| crystal | symmetry | case | functional | remark | result | lab value |
|---|---|---|---|---|---|---|
| ZrNi4As2 | P42/mnm | - | r2SCAN | the magnetic order is undecided | net magnetic moment 0.08 μB/atom | - |
| TeSe2 | C2 | - | r2SCAN+rVV10 | - | net magnetic moment 0.00 μB/atom | - |
| Zr2CuSi | P21/m | - | r2SCAN | - | largest atomic moment 0.12 μB; magnetisation 0.07 T; size of the spin polarisation at Fermi level 1 % | - |
| K3FeAs2O6 | P-3m1 | - | the RPA on the spins' coupling (on r2SCAN+U's orbitals) | too small to rank the orders | lead of parallel spins by the RPA -1 meV per magnetic atom | - |
| Cu7Mn11O24 | P1 | element: Cu | r2SCAN, with a core hole | - | mean Cu 2p3/2 binding energy with a core hole 930.81 eV; range of the Cu 2p3/2 binding energies over the sites 0.32 eV | - |
| Ge3Se2S | P3m1 | - | HSE06 | - | calculated band gap 0.66 eV | - |
| magnesium hexafluorosilicate (MgSiF6) | R-3 | - | AFQMC on cohesion (against r2SCAN) | - | correction by AFQMC to the cohesive energy -0.01 eV per atom | - |
| TiV5(11-1) slab | C2/m | - | r2SCAN | - | surface energy 2.37 J/m2 | - |
| wolframite-type nickel molybdate | - | - | r2SCAN+U | - | net magnetic moment 0.00 μB/atom | - |
| chalcopyrite zinc tin phosphide | I-42d | - | r2SCAN+rVV10 | - | calculated band gap 1.28 eV | band gap = 1.45 eV (chalcopyrite) |
| BaMgSe2 | Cmcm | - | r2SCAN+rVV10 | - | formation energy -1.91 eV/atom | - |
| Ti4GaC2 | Cmcm | - | r2SCAN | - | bulk modulus 179 GPa | - |
| LiBeH3 | C2 | - | the RPA on a reaction (on r2SCAN's orbitals, with some energies from r2SCAN) | from its rivals | mean energy to give off all its H2 by the RPA 0.99 eV per molecule | - |
| Ti2V3C4(201) slab | C2/m | - | r2SCAN | - | surface energy 2.38 J/m2 | - |
| TiCoSi | Pnma | - | r2SCAN | - | shear modulus 106 GPa; Young's modulus 267 GPa | - |
| KMnI3 | Pnma | - | HSE06 | - | volume 37.2 Å³/atom | - |
| Sr10MnRu4O20 | I4/mmm | - | r2SCAN | - | shear modulus 79 GPa; Young's modulus 200 GPa | - |
| MnVO4 | Cmcm | - | r2SCAN+U | - | bulk modulus 104 GPa | - |
| MgPt3Ga2 | P63/mmc | - | r2SCAN | - | net magnetic moment 0.00 μB/atom | - |
| Tc3Pd | P63/mmc | - | r2SCAN | - | calculated band gap 0.00 eV | - |
| Magnéli phase V5O9 | - | - | HSE06 | - | bulk modulus in HSE06 193 GPa; shear modulus in HSE06 95 GPa; Young's modulus in HSE06 246 GPa | - |
| BeGaPSe | R3m | - | r2SCAN | - | net magnetic moment 0.00 μB/atom | - |
| rock-salt LaSb | Fm-3m | - | a learned potential, at 300 K with vibrations, on a structure that the potential relaxed and DFT didn't | - | volume at 300 K with vibrations by a learned potential 34.33 Å³ per atom | volume = 34.17 Å³/atom (diffraction) |
| Mn2CoSi | I-4m2 | - | r2SCAN | - | largest atomic moment 3.10 μB; magnetisation 0.25 T; size of the spin polarisation at Fermi level 70 %; lead of parallel spins over the best other order -163 meV per magnetic atom | - |
| NaBiO2 | C2/c | - | r2SCAN | - | net magnetic moment 0.00 μB/atom | - |
| Ti3SnC2 MAX phase | - | - | r2SCAN | - | formation energy -0.89 eV/atom | - |
| GaAl3N4 | Pm | - | derived from G₀W₀@HSE06 | - | widening of HSE06's gap by G0W0 0.90 eV | - |
| NaV4O8 | Cm | - | r2SCAN+U | - | volume 11.1 Å³/atom | - |
| fergusonite yttrium niobate | - | - | r2SCAN | - | formation energy -3.46 eV/atom | - |
| yttrium calcium oxyborate (Ca4YO(BO3)3) | Cm | - | r2SCAN | - | bulk modulus 109 GPa | - |
| distorted antiperovskite Ca3AsN | - | - | diffusion Monte Carlo on cohesion (with LDA's fixed nodes) | - | cohesive energy by diffusion Monte Carlo 3.84 eV per atom | - |
| TiTaO4 | I41md | - | r2SCAN+U | - | net magnetic moment 0.00 μB/atom | - |